Computed values

Within r2SCAN+U+rVV10, FeTiCl5 (C2/m) is found to have a volume of 23.1 Å³ per atom.

PrFe2Si2 (I4/mmm) was studied in r²SCAN (remark: 4f moments left out), where its largest atomic moment equals 2.68 μB, its magnetisation equals 0.71 T, its size of the spin polarisation at Fermi level equals 6 % and its lead of parallel spins over the best other order equals 18 meV per magnetic atom.

cesium borohydride (F-43m) was studied in AFQMC on cohesion (against r2SCAN), where its correction by AFQMC to the cohesive energy equals 0.00 eV per atom.

Within r2SCAN+rVV10, ordered PbTe0.5Se0.5 (R-3m) is found to have a formation energy of -0.57 eV per atom.

zinc metaphosphate (I4_122) was studied in GGA-PBE, where its formation energy equals -1.97 eV per atom. As measured, ZnP2O6 (phase not stated) has a formation enthalpy of -497.9 kcal/mol (single crystal, 298.15 K).

AgBS3 (Cc) was studied in DD-r2SCANH with spin-orbit coupling, where its excess of the least direct gap over the band gap by DD-r2SCANH equals 0.20 eV.

Within r2SCAN+rVV10, Ag3CuF6 (P21/c) is found to have a largest atomic moment of 1.06 μB, a magnetisation of 0.00 T and a lead of parallel spins over the best other order of -10 meV per magnetic atom.

KAlH4 (I41/a) was studied in HSE, where its volume equals 15.3 Å³ per atom. As measured, KAlH4 (I41/a) has a volume of 15.62 Å³/atom (diffraction).

KBe4SbO7 (P6_3mc) was studied in r²SCAN, where its formation energy equals -2.54 eV per atom.

Within HSEsol, ZrBrCl (P2_1/m) is found to have a theoretical band gap of 0.87 eV.

L12 TaIr3 (Pm-3m) was studied in GGA-PBE, where its bulk modulus equals 326 GPa.

UAs2 (Cmmm) was studied in HSE, where its magnetic moment equals 0.69 μB per atom.

MgRh2Cu (Fm-3m) was studied in GGA-PBE, where its volume equals 14.1 Å³ per atom.

Within r2SCAN+rVV10 with independent particles and HSE06's gap, molybdenum trioxide (Pm) (gap: HSE06, wavelength: 589, thickness: 500) is found to have a spread of the onset of absorption between polarisations of 0.50 eV, an absorption coefficient at 589 nm of 0.00 per μm, a limiting solar efficiency of a film 500 nm thick of 1.0 % and an electronic permittivity by independent particles of 5.37. When MoO3 (Pnma) is measured, the electronic permittivity is 5 (300 K, average over directions).

Ag2AuSbS3 (Cc) was studied in r2SCAN+rVV10, where its volume equals 22.3 Å³ per atom.

Within r2SCAN+rVV10, LaMnSbO (P4/nmm) is found to have a volume of 21.3 Å³ per atom.